First-principles data

compound & symmetry & system & experimental value & functional & remark & result \\
\hline
Mg3CuO4 & Pm-3m & - & - & r2SCAN meta-GGA & - & isotropic Poisson ratio (VRH) 0.235; polycrystalline P-wave velocity 8.609 km s⁻¹; aggregate shear-wave velocity VS 5.064 km s⁻¹; Debye temperature derived from elastic moduli 797.3 K \\
cobalt zinc oxide CoZn₅O₆ & No. 156 & - & - & DFT-LDA & - & largest atomic spin magnetic moment 2.373 μ_B \\
umangite (Cu₃Se₂) & - & - & formation enthalpy = -94.6 kJ/mol (powder, 298.15 K, EMF) & DFT (PBEsol) & - & E_f -0.14 eV atom⁻¹ \\
B1 MgO & - & - & shear modulus = 130.8 GPa (periclase, single crystal, 298 K, Hill average from single-crystal moduli), Young's modulus = 320 GPa (cubic), C11 = 286 GPa (periclase, single crystal, 298 K), C12 = 94 GPa (rocksalt, extrapolated to athermal (static) limit), C44 = 154.8 GPa (300 K) & r2SCAN meta-GGA & - & polycrystalline shear modulus in the Voigt-Reuss-Hill approximation 138.2 GPa; Young's modulus (Voigt–Reuss–Hill average) 326.7 GPa; elastic constant C11 321.1 GPa; elastic constant C12 96.30 GPa; elastic constant C44 158.6 GPa \\
Na₂SbNbO₆ & No. 123 & - & - & DFT (PBEsol) & without LO-TO splitting & top zone-centre optical mode 858 cm-1 \\
Pd-Au-Sn compound PdAu₂Sn & No. 216 & - & - & DFT (PBE) & - & DOS near EF (about ±0.2 eV) 0.357 states/eV per atom; mean Fermi speed 8.838 10⁵ m/s \\
La-Al-Ga compound LaAl₂Ga₂ & No. 164 & - & - & SevenNet-l3i5 (machine-learned potential) & - & min. optical phonon freq. at Γ (imag. as negative) 57.20 cm-1 \\
cadmium iron oxide CdFe₂O₄ & No. 141 & +1% biaxial strain in the (001) plane & - & DFT (PBEsol) & - & cell volume per atom 11.7 A^3/atom \\
scandium gallium aluminum antimonide Sc₂GaAl₂Sb₅ & No. 44 & - & - & SevenNet-0 (machine-learned potential) & - & cell volume per atom 32.2 A^3/atom \\
BiSbO4 & Cmmm & +1.6% biaxial strain in the (001) plane & - & DFT-LDA & - & effective mass of electrons 0.36 m_e \\
PbSnI6 & R3 & - & - & PBE+D3(BJ) & - & cell volume per atom 40.9 A^3/atom \\
SnGeSi₂O₈ & No. 44 & -1% biaxial strain in the (010) plane & - & r2SCAN meta-GGA & - & calculated E_gap 3.71 eV \\
silver aluminum oxide AgAlO₂ & No. 107 & at 8 GPa & - & r²SCAN+D3(BJ) & - & a 3.590 Å; cell parameter along the c axis 7.874 Å; density 5.459 g/cm³; average nearest-neighbor distance 1.929 Å; ⟨d⟩ from the Ag site to its 4 NNs 2.328 Å \\
Re-Ru compound ReRu & No. 221 & - & - & DFT (PBEsol) & - & net spin moment 0.16 Bohr magnetons per atom \\
aluminum arsenide AlAs & - & two-dimensional (2D) nanosheet & - & HSE06@PBE & - & VBM depth below vacuum 5.66 eV \\
PtNiSi2 & Pmn21 & +3% biaxial strain in the (010) plane & - & DFT-LDA & - & DOS near EF (about ±0.2 eV) 0.345 states/eV per atom \\